Calculated properties

Compound	Symmetry	Case	Theory	Result	experiment
tetragonal NiFr<sub>2</sub>H<sub>4</sub>	I4/mmm	at 4.5 GPa	r2SCAN	mean electron effective mass 0.42 m_e	-
monoclinic ordered MgHf<sub>0.5</sub>Zr<sub>0.5</sub>Sb<sub>2</sub>	P2/m	-	PET-MAD-S 1.6 (machine-learned potential)	formation energy -0.50 eV/atom	-
rhombohedral Sc<sub>2</sub>SbPO<sub>6</sub>	R3m	-	r2SCAN	mean electron effective mass 1.15 m_e	-
cubic InRhRuHf	P-43m	+3% biaxial strain in the (111) plane	HSE06	calculated band gap 0.00 eV	-
tetragonal RhRb<sub>3</sub>O<sub>4</sub>	I4/mmm	-	MACE-MPA-0 (machine-learned potential)	formation energy -1.20 eV/atom	-
PbVS3	Cmc21	no spin	PBEsol	energy relative to the ferromagnetic start 46.70 meV per V atom	-
trigonal Mo<sub>4</sub>Cr<sub>2</sub>Ta<sub>3</sub>	P-3m1	-	r2SCAN+SOC	calculated band gap 0.00 eV	-
cubic Ni<sub>3</sub>Pu	Pm-3m	-	HSE06	volume 14.0 Å³/atom	Ni3Pu (R-3m): volume 14.64 Å³/atom (diffraction)